{"formula": "Ti2Si3C5", "sg": "I-4m2", "xc": "MACE-MPA-0 (machine-learned potential)", "remark": "without LO-TO splitting", "highest-frequency Γ mode without LO–TO splitting [1/cm]": 698}
{"formula": "CaRbSbCl6", "sg": "P312", "xc": "DFT (PBEsol)", "remark": "without LO-TO splitting", "highest-frequency Γ mode without LO–TO splitting [1/cm]": 256}
{"formula": "Au2PtAl3", "sg": "P4/mmm", "xc": "DFT-LDA", "remark": "without LO-TO splitting", "highest-frequency Γ mode without LO–TO splitting [1/cm]": 315}
{"formula": "Hg4S2SeTe", "sg": "I-42m", "xc": "Stillinger-Weber (force field)", "remark": "without LO-TO splitting", "highest-frequency Γ mode without LO–TO splitting [1/cm]": 335}
{"formula": "GaPt2RhSc4", "sg": "R-3m", "xc": "MACE-MPA-0 (machine-learned potential)", "remark": "without LO-TO splitting", "highest-frequency Γ mode without LO–TO splitting [1/cm]": 224}
{"formula": "Ti2Pb2O5", "sg": "P4/mmm", "xc": "vdW-DF3-opt2", "remark": "without LO-TO splitting", "highest-frequency Γ mode without LO–TO splitting [1/cm]": 523}
{"formula": "Fe4PtPd3", "sg": "P4/mmm", "xc": "PET-OMat-S (machine-learned potential)", "remark": "without LO-TO splitting", "highest-frequency Γ mode without LO–TO splitting [1/cm]": 243}
{"formula": "TaNi", "sg": "Pm-3m", "xc": "SG4", "remark": "without LO-TO splitting", "highest-frequency Γ mode without LO–TO splitting [1/cm]": 145}
{"formula": "B3N2As", "sg": "R32", "xc": "rVV10", "remark": "without LO-TO splitting", "highest-frequency Γ mode without LO–TO splitting [1/cm]": 1220}
{"formula": "Pt4AuZn3", "sg": "I4/mmm", "xc": "SevenNet-l3i5 (machine-learned potential)", "remark": "without LO-TO splitting", "highest-frequency Γ mode without LO–TO splitting [1/cm]": 217}
{"formula": "C10H4Br2N4S4", "sg": "P21/c", "case": "at 4 GPa", "xc": "r2SCAN+D3(BJ)", "remark": "without LO-TO splitting", "highest-frequency Γ mode without LO–TO splitting [1/cm]": 3277}
{"formula": "Co2AuSn4", "sg": "R-3m", "xc": "PET-OMat-S (machine-learned potential)", "remark": "without LO-TO splitting", "highest-frequency Γ mode without LO–TO splitting [1/cm]": 197}
{"formula": "SnCuAu2", "sg": "P4/mmm", "xc": "DFT (PBEsol)", "remark": "without LO-TO splitting", "highest-frequency Γ mode without LO–TO splitting [1/cm]": 147}
{"formula": "Al2LuYO6", "sg": "P4/mmm", "xc": "DFT (PBEsol)", "remark": "without LO-TO splitting", "highest-frequency Γ mode without LO–TO splitting [1/cm]": 838}
{"formula": "zinc-blende SiGe", "xc": "PET-OMat-S (machine-learned potential)", "remark": "without LO-TO splitting", "highest-frequency Γ mode without LO–TO splitting [1/cm]": 399, "lab value": "Si0.5Ge0.5 (diamond-type random alloy, Fd-3m): highest zone-centre phonon 490 cm⁻¹ (film, 300 K, Raman scattering)"}
{"formula": "Cu3Lu3SeS5", "sg": "P31m", "xc": "PET-OMat-S (machine-learned potential)", "remark": "without LO-TO splitting", "highest-frequency Γ mode without LO–TO splitting [1/cm]": 333}